Measurements on unstrained C (Fd-3m) find an electronic permittivity of 5.7. Measurements on unstrained C (diamond, Fd-3m) find a refractive index of 2.42 (visible light). Calculations on cubic diamond (C) (uniaxial strain ∥ [110]: -0.5%) with r2SCAN+D3(BJ) yield a min. optical phonon freq. at Γ (imag. as negative) of 1331 cm⁻¹, an average ε<sub>∞</sub> of 5.762 and an orientationally averaged refractive index in the long-wavelength limit of 2.400.
Calculations on SnSi3 (R3m) with AM05 yield a min. optical phonon freq. at Γ (imag. as negative) of 75.28 cm⁻¹.
Calculations on MoN<sub>2</sub>Nb (Cm) with PET-MAD-S 1.6 (machine-learned potential) yield a min. optical phonon freq. at Γ (imag. as negative) of 125.5 cm⁻¹.
Calculations on Cd<sub>4</sub>KP<sub>3</sub> (R-3m) with LDA yield a min. optical phonon freq. at Γ (imag. as negative) of 44.46 cm⁻¹.
With SevenNet-l3i5+D3(BJ) (machine-learned potential), we obtain for ordered Ga<sub>0.5</sub>Al<sub>0.5</sub>As<sub>0.5</sub>Sb<sub>0.5</sub> (R3m) (shear strain of +4.5% between the [1-100] and [11-20] directions) a min. optical phonon freq. at Γ (imag. as negative) of 57.78 cm⁻¹.
Calculations on CuInPtSn (F-43m) with SevenNet-l3i5 (machine-learned potential) yield a min. optical phonon freq. at Γ (imag. as negative) of 34.76 cm⁻¹.
With rigid-ion Morse (force field), we obtain for ordered Sn<sub>0.5</sub>Ge<sub>0.25</sub>Si<sub>0.25</sub>O<sub>2</sub> (Cmmm) a min. optical phonon freq. at Γ (imag. as negative) of 54.22 cm⁻¹.
Calculations on Pd2SeTe (P-6m2) (-2% biaxial strain in the (0001) plane) with PET-MAD-S 1.6 (machine-learned potential) yield a min. optical phonon freq. at Γ (imag. as negative) of 82.55 cm⁻¹.
With MACE-MPA-0 (machine-learned potential), we obtain for Ge<sub>2</sub>Pd<sub>3</sub>Si<sub>2</sub>Zr (Pm) a min. optical phonon freq. at Γ (imag. as negative) of 72.30 cm⁻¹.
With PBE, we obtain for hcp Mg (P63/mmc) (+3% biaxial strain in the (10-10) plane, other dimensions held) a min. optical phonon freq. at Γ (imag. as negative) of 136.7 cm⁻¹.
Calculations on rocksalt CdS (biaxially strained by +1.5% in the (001) plane) with MACE-MPA-0 (machine-learned potential) yield a min. optical phonon freq. at Γ (imag. as negative) of 85.95 cm⁻¹.
With PET-MAD-S 1.6 (machine-learned potential), we obtain for GeSi2 (P-3m1) a min. optical phonon freq. at Γ (imag. as negative) of 76.06 cm⁻¹.
Measurements on SiC (4H, P63mc) at ambient pressure find an electronic permittivity of 6.78 (along c). With PBE, we obtain for 4H-SiC (P63mc) (at 10 GPa) a min. optical phonon freq. at Γ (imag. as negative) of 190.6 cm⁻¹ and an average ε<sub>∞</sub> of 7.019.
With MACE-MPA-0 (machine-learned potential), we obtain for HfVNb2N4 (Pmm2) a min. optical phonon freq. at Γ (imag. as negative) of 99.81 cm⁻¹.
With PET-OMat-S (machine-learned potential), we obtain for Cr<sub>4</sub>N<sub>3</sub> (I4/mmm) a min. optical phonon freq. at Γ (imag. as negative) of -46.92 cm⁻¹.
With PBE, we obtain for RbNiCl3 (P63/mmc) (-0.75% biaxial strain in the (0001) plane) a min. optical phonon freq. at Γ (imag. as negative) of 33.42 cm⁻¹.
With PBE, we obtain for ordered AlP<sub>0.5</sub>As<sub>0.5</sub> (P3m1) (constrained to the Ga<sub>2</sub>PAs lattice) a min. optical phonon freq. at Γ (imag. as negative) of 88.30 cm⁻¹ and an average ε<sub>∞</sub> of 8.826.
With PBE, we obtain for S<sub>4</sub>SnV (Imma) a min. optical phonon freq. at Γ (imag. as negative) of -139.0 cm⁻¹.
With MACE-MPA-0 (machine-learned potential), we obtain for SrAgNiAs2 (I-4m2) a min. optical phonon freq. at Γ (imag. as negative) of -31.43 cm⁻¹.
Calculations on ordered Cd<sub>0.5</sub>Zn<sub>0.5</sub>O (Pmc2<sub>1</sub>) (biaxially strained by +1.5% in the (010) plane) with PBEsol yield a min. optical phonon freq. at Γ (imag. as negative) of 58.26 cm⁻¹.
Calculations on CoSiV (F-43m) (+3% strain along [001], no Poisson relaxation) with PET-OMat-S+D3(BJ) (machine-learned potential) yield a min. optical phonon freq. at Γ (imag. as negative) of 285.6 cm⁻¹.
With PBEsol, we obtain for AlP<sub>2</sub>Sc (P3m1) a min. optical phonon freq. at Γ (imag. as negative) of 66.99 cm⁻¹.
With MACE-MPA-0 (machine-learned potential), we obtain for B<sub>4</sub>PSb<sub>3</sub> (P-43m) a min. optical phonon freq. at Γ (imag. as negative) of 104.6 cm⁻¹.
Calculations on As<sub>2</sub>BiO<sub>8</sub>Sb (Pm) with rVV10 yield a min. optical phonon freq. at Γ (imag. as negative) of 36.59 cm⁻¹.